We ran r2SCAN on HfOF2 (P4/mmm) and found that its volume per atom is 17.0 Å³ per atom.
We ran r²SCAN+U on trirutile-type LiV2F6 and found that its volume per atom is 11.2 Å³ per atom.
When ZnGeP2S6 (R3) is calculated with r²SCAN with independent particles and HSE06's gap, where absorption reaches 1 per μm (remark: by direct transitions alone, 0.57 eV above the indirect gap), the photon energy at which the absorption coefficient reaches 1 μm⁻¹ is 3.13 eV.
We ran HSE06+D3 on Y2Br2Cl (C2/m) and found that its volume per atom is 26.6 Å³ per atom.
We ran PBEsol on Y2Mo3Sn4 (Immm) and found that its lowest Drude plasma frequency in any crystal direction is 0.85 eV, its maximum directional plasma frequency ωp,max is 3.67 eV, its vF (rms) is 2.75 10⁵ m/s, its resistivity × mean free path (ρλ) is 20.7 10⁻¹⁶ Ω m², its ρλ figure of merit along the optimum axis is 13.0 10⁻¹⁶ Ω m² and its worst-axis ρλ product is 124.3 10⁻¹⁶ Ω m².
In the lab, MgIn2S4 (Fd-3m) shows a volume of 21.80 Å³/atom (diffraction). We ran HSE06 on MgIn2S4 (Imma) and found that its volume per atom is 22.1 Å³ per atom.
We ran r²SCAN+rVV10 on Ta2O3I4 (C2/m) and found that its calculated minimum direct band gap is 1.14 eV.
We ran PBEsol, fully quasi-harmonic on Zn2Al (Cmmm) and found that its mean linear thermal expansion coefficient at 300 K (full QHA, PBEsol) is 28.4 ppm/°C.
When ScCu2Si2 (I4/mmm) is calculated with r2SCAN, the flat-surface absorptance averaged over the solar spectrum is 45 %, the LSPR quality factor −ε′/ε″ (λ = 633 nm) is 0.00, the reflectance (633 nm) is 54 %, the variation of reflectance R with polarisation at 633 nm is 5 points and the ratio of the second-largest to the largest principal plasma energy is 1.
We ran r2SCAN on FeIr8 (I4/mmm) and found that its formation energy from the elements is -0.03 eV/atom.
We ran PBEsol on NbCoP2 (P-6m2) and found that its mass density is 6.56 g cm⁻³ and its electronic density of states at the Fermi level N(EF) is 0.46 per eV per atom.
We ran r²SCAN+U on Li2NiF6 (P-31m) and found that its bulk modulus is 68 GPa.
We ran r2SCAN on Ni5Be2H2 (I-4m2) and found that its mass density is 7.19 g cm⁻³, its decomposition energy (negative if stable) is 39 meV per atom, its atomisation energy per atom is 4.12 eV/atom and its electronic density of states at the Fermi level N(EF) is 0.35 per eV per atom.
We ran r²SCAN+rVV10, from the elastic constants on CsPdTlAs2 (Cmcm) and found that its polycrystalline P-wave velocity VP is 2.32 km s⁻¹, its vt (polycrystal) is 1.09 km s⁻¹ and its θD from the elastic constants Cij is 117 K.
As measured, InPS4 (I-4) has a band gap of 3.44 eV. When InPS4 (I-4) is calculated with HSE06, the calculated bandgap is 3.49 eV.
We ran HSE06+D3 on Cs2AgScCl6 (Fm-3m) and found that its calculated bandgap is 4.97 eV.